Calculated properties

* tetragonal CdCaO2 [P4/mmm, tetragonal], biaxially strained by +3.6% in the (001) plane: LAK (remark: doubtful) volume 14.6 Å³ per atom
* α-quartz SiO2 [P3221], +1.5% biaxial strain in the (11-20) plane: GGA-PBEsol volume 13.2 Å³ per atom [experiment: unstrained SiO2 (P3221): volume 12.55 Å³/atom (diffraction)]
* paraelectric SnPS3, biaxially strained by +1.5% in the (001) plane: PET-OMat-S (machine-learned potential) volume 24.6 Å³ per atom [experiment: unstrained SnPS3 (P21/c): volume 22.66 Å³/atom (diffraction)]
* monoclinic NiMn2P2O8 [P21/c, monoclinic]: PBE+U volume 12.2 Å³ per atom